Simulation summary

the study of a defect in HSE06 (with r²SCAN+rVV10's lattice and size correction) predicts that interstitial H in ZnBe4Te5 [I-4] has a defect's donor level by HSE06, below the conduction-band bottom of 1.89 eV, a defect's acceptor level by HSE06, above the valence-band top of 0.87 eV, a defect's deepest level by HSE06, from the nearer band edge of 0.87 eV and a formation energy of interstitial H⁺ at the valence-band top, from H2 gas, by HSE06 of 1.46 eV. r²SCAN+U+rVV10 gives (VO)₂(SO₄)₂·H₂O [#2] (remark: the magnetic order is undecided) a largest atomic moment of 0.73 μB, a magnetisation of 0.11 T and a lead of parallel spins over the best other order of 0.0 meV per magnetic atom. r²SCAN+rVV10 predicts that CsGaC₉Te₂ [#14] has a formation energy of -0.23 eV/atom. Measurements on Gd2Mo3O12 (Pba2) find a volume of 17.03 Å³/atom (diffraction). DFT (r2SCAN) predicts that gadolinium molybdate [#32] has a volume of 17.1 Å³/atom.